Calculated properties

ordered Hf1.5Ti0.5Te in P4mm by r²SCAN+D4 → magnetic moment 0.00 μB/atom
Tc2MoSi (110) in P4/mmm by DFT (PBEsol) → work function 4.72 eV
MgSi8C8 in P-6m2 by DFT (PBEsol) → density 3.18 g/cm³, energy above competing phases 27 meV/atom
TiRu2Ge in P63/mmc by r²SCAN+rVV10 → magnetic moment 0.00 μB/atom
ZnSi2PN5 in P21 by r2SCAN meta-GGA → bulk modulus 156 GPa
Al8BeZn3O16 in P-4m2 by an optimally tuned hybrid with spin-orbit coupling → theoretical band gap 8.06 eV
Si7Se12S2 in I-4 by HSE06 hybrid DFT → magnetic moment 0.00 μB/atom
DyNi4Cd in F-43m by r2SCAN meta-GGA → width of the hyperbolic range of photon energy 0.00 eV, chroma C* 14, lightness L* 82, redness a* 0.00, yellowness b* 14, least plasma energy over polarisations 3.42 eV
NbGa2Al in I4/mmm, (110) surface by r2SCAN meta-GGA → surface energy 1.60 J/m2
BaZnF4 in Cmc21 by r2SCAN meta-GGA → density 5.21 g/cm³, energy above competing phases 2 meV/atom, cohesive energy 4.58 eV/atom
SmPN2 in Pmmn by r2SCAN meta-GGA (remark: 4f moments left out) → magnetic moment 0.00 μB/atom
AlSiCN in P3m1, temperature: 300 by Boltzmann equation in r²SCAN → mean lattice thermal conductivity at 300 K by the Boltzmann equation in r2SCAN 294.91 W/(m K), lattice thermal conductivity in r2SCAN at 300 K in the worst direction 233.3 W/(m K), ratio of the best direction's lattice thermal conductivity to the worst's at 300 K by the Boltzmann equation in r2SCAN 1.40, mean width of the phonons, as a share of their frequency, at 300 K by the Boltzmann equation in r2SCAN 0.18 %, share of the lattice thermal conductivity that is tunnelling between modes at 300 K by the Boltzmann equation in r2SCAN 0.03 %
Ge3SiTe6 in R3 by HSE06 hybrid DFT → theoretical band gap 1.47 eV
perovskite SnMnO3 in Pnma by r²SCAN+U with independent particles and r²SCAN+U's gap, where absorption reaches 1 per μm (remark: 0.80 eV above the gap) → photon energy at which absorption reaches 1 per μm 2.42 eV
ordered Ga0.75Al0.25N in Pmn21 by HSE06 hybrid DFT → magnetic moment 0.00 μB/atom
ZrI2 in P63/mmc by HSE06+D3 → volume 28.6 Å³/atom [expt.: ZrI2 (P21/m): volume 31.61 Å³/atom (diffraction)]